Within PBE+D3(BJ), ZrSiTe [P4/nmm] (on the lattice of ZrGeTe) is found to have a near-Fermi-level density of states (DOS, window half-width ≈ 0.2 eV) of 0.275 states/eV per atom, a Voigt–Reuss–Hill shear modulus of 56.03 GPa, an E$_{VRH}$ of 137.8 GPa, an elastic tensor component C$_{11}$ of 159.9 GPa, an elastic tensor component C$_{12}$ of 43.03 GPa and an elastic tensor component C$_{13}$ of 67.15 GPa.

Na2In3Sn2Pb [Pmmm] was studied in DFT-PBEsol (remark: doubtful: it includes the strain energy of another functional's geometry), where its ΔE$_f$ equals -0.11 eV per atom.

Within DFT-PBEsol, GeFe2O4 [Fd-3m] is found to have a near-Fermi-level density of states (DOS, window half-width ≈ 0.4 eV) of 0.473 states/eV per atom, a spin polarization near the Fermi level of -97.91 % and a max. atomic spin moment m$_s$ of 3.704 Bohr magnetons. Experiment gives GeFe2O4 (Fd-3m) an ordered moment of 3 μB (for Fe, give or take 0.1, in a non-coplanar order with six propagation vectors, by neutron diffraction, on a single crystal).

Within DFT-PBE, B20 iron monosilicide (at p = 8 GPa) (remark: without LO-TO splitting) is found to have a highest Γ-point phonon frequency of 490 1/cm. Measurements on FeSi (cubic B20, P213) at ambient pressure find a highest zone-centre phonon of 454 cm⁻¹ (single crystal, 4 K, far-infrared reflectivity).

Within SevenNet-l3i5 (machine-learned potential), YCd4SbO4 [P4/mmm] is found to have an elastic tensor component C$_{44}$ of 17.62 GPa, a Voigt-Reuss-Hill Poisson ratio ν$_{VRH}$ of 0.361, a longitudinal wave speed c$_L$ in a polycrystal of 3.904 km/s, a v$_t$ (polycrystal) of 1.819 km/s and a Debye temperature from elastic constants of 229.9 K.

SrSnTi$_2$O$_6$ [P4/mmm, No. 123] was studied in DFT-PBEsol, where its ΔE$_f$ equals -2.77 eV per atom.

YSc$_2$GaN$_4$ [R$\bar{3}$m, No. 166] was studied in DFT-r2SCAN, where its elastic tensor component C$_{13}$ equals 95.86 GPa, its elastic tensor component C$_{33}$ equals 413.5 GPa, its elastic tensor component C$_{44}$ equals 101.3 GPa, its Voigt-Reuss-Hill Poisson ratio ν$_{VRH}$ equals 0.278, its longitudinal wave speed c$_L$ in a polycrystal equals 7.930 km/s and its v$_t$ (polycrystal) equals 4.398 km/s.

zinc-blende mercury selenide (-1.2% isotropic strain within the (111) plane) was studied in DFT-r2SCAN, where its total energy per atom referenced to zero strain equals 2.108 meV/atom and its ⟨σ$_∥$⟩ (tension positive) equals -0.962 GPa.

Within DFT-PBE, K$_6$TaNbS$_{16}$ [C2, No. 5] is found to have an average electron effective mass of 1.13 m0.

CaCo$_2$O$_4$ [Fd$\bar{3}$m, No. 227] was studied in DFT (LDA) (remark: doubtful: it includes the strain energy of another functional's geometry), where its ΔE$_f$ equals -1.90 eV per atom.

Within DFT-PBEsol, Pb$_3$ZnS$_4$ [R$\bar{3}$m, No. 166] (at p = 6 GPa) is found to have a length of lattice vector a of 3.885 Å, a unit cell dimension c of 39.04 Å, a density of 7.957 g/cm³, a ⟨d$_{NN}$⟩ of 2.735 Å, a shortest Pb–X distance (X in the first shell) of 2.841 Å and a longest Pb–neighbour distance in the first coordination sphere of 2.867 Å.

Within DFT-PBEsol, 2H-silicon carbide [P6$_3$mc, No. 186] (ε$_{biax}$ = +2% in the (11$\bar{2}$0) plane, all other strains zero) (remark: without LO-TO splitting) is found to have a highest Γ-point phonon frequency of 782 1/cm. In experiments on unstrained SiC (3C (zinc blende), F-43m), the highest zone-centre phonon is 797.5 cm⁻¹ (292 K, FTIR reflectance).

Within DFT-PBEsol, SnSiGe$_2$ [Pm, No. 6] (uniaxial strain ∥ [001]: +1%) is found to have a length of lattice vector a of 7.129 Å, a cell length b of 4.109 Å, a unit cell dimension c of 10.16 Å, a density of 4.889 g/cm³, a ⟨d$_{NN}$⟩ of 2.466 Å and a shortest Sn–X distance (X in the first shell) of 2.599 Å.

SnCuO$_2$ [P4mm, No. 99] was studied in rVV10 (remark: doubtful), where its unit cell dimension c equals 4.158 Å.

InAlAsSb [Pmm2] was studied in PET-OMAD-S+D3(BJ) (machine-learned potential), where its average volume per atom equals 27.5 Å^3/atom.

Within DFT-PBEsol, TaCrN2 [P4/mmm] is found to have an average volume per atom of 9.7 Å^3/atom.